Fe<sub>3</sub>Sn (space group Pm-3m, No. 221)
functional: r2SCAN
electronic density of states near the Fermi level (within about 0.2 eV): 0.404 states/eV per atom
avg. Fermi velocity v<sub>F</sub>: 5.543 10⁵ m/s
near-E<sub>F</sub> spin polarization: -16.21 %
highest spin magnetic moment among all atomic sites: 2.768 Bohr magnetons
experimental value: Fe3Sn (P63/mmc): ordered moment 2.27 μB (single crystal, for Fe, 2 K, SQUID saturation magnetisation per Fe)